When a neutral Mo vacancy (site 1 of 2) in MoSi2C3 (space group P3m1) (48-atom cell, from the pure elements) is calculated with revPBE (remark: doubtful: it includes the strain energy of another functional's geometry), the E_form is 3.30 eV.
We ran SCAN on rhombohedral FeBiO3 and found that its maximum site-projected spin moment is 3.976 μB. Experiment gives FeBiO3 (R3c) an ordered moment of 3.8 μB (for Fe, approximate).
We ran MACE-MPA-0+D3(BJ) (machine-learned potential) on S incorporated on the As sublattice (S_As) in tetragonal Ga2InP2As (space group I-4m2, no. 119) (substituted fraction x = 1/5) and found that its substitution energy is -0.54 eV.
When the (11-20) surface of rhombohedral AlInAsSb (space group R3m, no. 160) (thickness t = 8.7 Å) is calculated with DFT (PBEsol), the CBM depth below vacuum is 4.06 eV.
We ran DFT (PBEsol) on the (11-20) surface of alpha-GaAgO2 (space group R-3m, no. 166) (thickness t = 6.0 Å) and found that its surface energy is 0.97 J/m².
When the (11-20) surface of trigonal PtK2C2 (space group P-3m1, no. 164) (thickness t = 10.4 Å) is calculated with DFT (r2SCAN), the ionization potential is 2.24 eV.
When a neutral O interstitial in 6H-SiC (space group P63mc) (48-atom cell, C-rich) is calculated with DFT (PBEsol) (remark: doubtful), the E_form is 0.84 eV.
We ran DFT (PBE) on the (11-20) surface of Hg2Zn2S3Se (space group P3m1) (8.2 Å film) and found that its surface energy is 0.17 J/m².
We ran DFT (r2SCAN) on an ultrathin sheet of monoclinic ordered Hf0.4Zr0.6S2 (space group C2/m, no. 12) (number of layers: 2) (remark: doubtful: differences from other cells or methods may come from unequal k-meshes, smearings or other settings) and found that its me* is 0.54 mₑ.
We ran r²SCAN0 on neutral Hg on the Cd site (Hg_Cd) in trigonal ordered Cd0.5Hg0.5Se (space group P3m1, no. 156) (cell size N_atoms = 36) and found that its calculated maximum gap around the Fermi energy is 1.456 eV and its calculated occupied-unoccupied gap is 1.456 eV.
When a (11-20) thin film of Al4P2S3 (roughly 8 angstroms thick, using the ordered phase's crystallographic axes, outermost sulfur atoms replaced by tellurium) is calculated with RPBE, the WF is 5.30 eV.
When the (0001) surface of hcp Cd (space group P63/mmc, no. 194) (thickness t = 11.3 Å) is calculated with DFT (PBEsol) (remark: doubtful: the k-mesh, or the interpolation on it, may be too coarse), the WF is 4.13 eV. Experimentally, Cd (P63/mmc) has a work function of 4.17 eV.
When a neutral Sn vacancy (next to 3 Si and 1 Sn) in SiSn (space group R-3m) (32-atom cell, Si-rich) is calculated with LAK (remark: doubtful: it includes the strain energy of another functional's geometry), the E_form is 3.75 eV.
We ran DFT (PBEsol) on Si5C2Ge3 (space group Imm2) and found that its cell volume per atom is 16.0 Å³/atom.
We ran DFT (PBE) on the (0001) surface of α-Ti (space group P63/mmc) (18.6 Å film) and found that its WF is 4.40 eV. In experiments on it, the work function is 4.45 eV ((0001) face).
When the (100) surface of InGaAlSb3 (space group Imm2) (11.1 Å film) is calculated with PBEsol+D3 (remark: doubtful: it includes the strain energy of another functional's geometry), the surface energy is 0.69 J/m².